DFT results

Task: estimate the optB88-vdW result for Al3Nb5 (Cmmm).
Answer: calculated band gap 0.00 eV

Q: What does PET-OMAD-S (machine-learned potential) give for CuPd3 (Pmmm)?
A: The shear modulus (VRH average) is 47.22 GPa, the aggregate Young's modulus Y (VRH) is 130.2 GPa, the Poisson's ratio (Hill) is 0.379, the aggregate compressional wave velocity VP is 4.594 km s⁻¹, the isotropic aggregate VS is 2.028 km s⁻¹ and the θD from elastic constants is 283.9 K.

Q: What does GGA-PBEsol give for SnAgRbCl6 (P312) (on the lattice of CsAgSnCl6)?
A: The lowest q = 0 optical phonon frequency ν_opt (minus sign if imaginary) is 25.98 cm-1.

Q: What does r²SCAN give for Sn2Be2PAs3 (C2)?
A: The cell volume per atom is 21.6 Å³/atom.

Q: What does r2SCAN+D3(BJ)-ATM give for ordered CaSe0.8Te0.2 (I4/m)?
A: The E_form is -2.26 eV/atom.

Task: estimate the HSE06 result for Mn2PtPd (P4/mmm) (remark: not the ground state).
Answer: bulk modulus B0 137 GPa

Q: What does LDA give for orthorhombic germanium(II) sulfide (-0.8% uniaxial strain along [001]) (remark: doubtful: it relaxed to a cell whose proportions differ from the given one's by over 8%)?
A: The cell volume per atom is 19.0 Å³/atom.
Measurements on unstrained GeS (Pnma) find a volume of 20.48 Å³/atom (diffraction).

Task: estimate the HSE06 result for AlRh2Ba2 (R-3m).
Answer: average DOS within approximately ±0.2 eV of the Fermi level 0.524 states/eV per atom